DFT results

Compound	Symmetry	System	Functional	Remark	Result	experiment
trigonal CoNiSb4V2	P-3m1, #164	+1.5% biaxial strain in the (0001) plane, other dimensions held	r²SCAN	-	mean distance to the nearest neighbour 2.612 Å; shortest distance from Ni to its first shell of neighbours 2.594 Å; longest distance from Ni to its first shell of neighbours 2.594 Å	-
Y6Ru4ZnCd	P4/mmm	-2.25% uniaxial strain along [001]	PET-MAD-S 1.6 (machine-learned potential)	-	volume 20.9 Å³/atom	-
CdMg3Se4	Pmm2	-	HSE	-	calculated band gap 2.90 eV	-
CaIrO3-type GeMgO3	-	at 8 GPa	PBEsol+D3(BJ)	-	calculated band gap 3.31 eV	GeMgO3 (Pbca) at ambient pressure: optical gap = 5.68 eV (polycrystal, 295 K, diffuse reflectance)
Ti6Al2O	Fm-3m	-	GGA-PBEsol	-	lowest optical phonon at the zone centre (negative if imaginary) 170.9 cm⁻¹	-
tetragonal SSiU	P4/nmm, #129	-	PBEsol+SOC	-	net moment 0.42 μB/atom	-
trigonal Ag3Co5Ir2	P3m1, #156	-	PET-OMat-S (machine-learned potential)	without LO-TO splitting	top optical phonon 278 cm-1	-
triclinic ordered Cu2HgSi0.5Ge0.5S2Se2	P1, #1	-1.6% biaxial strain in the (010) plane	HSE	-	calculated band gap 1.13 eV	-
S	Cmcm	at 6 GPa	HSE06+D3	-	mean electron mass 0.44 m_e	-
monoclinic AsHg3I3	Pm, #6	-	GGA-PBEsol	-	lowest optical phonon at the zone centre (negative if imaginary) 18.22 cm⁻¹	-
orthorhombic Al5Pt3Ti	Imm2, #44	+1% uniaxial strain along [100]	r²SCAN	-	lattice constant a 4.260 Å; lattice constant b 12.46 Å; lattice constant c 5.931 Å; density 8.099 g/cm³; mean distance to the nearest neighbour 2.560 Å; shortest distance from Ti to its first shell of neighbours 2.564 Å	-
rhombohedral BiO6SbSr2	R-3, #148	-	MACE-MPA-0 (machine-learned potential)	without LO-TO splitting	top optical phonon 671 cm-1	-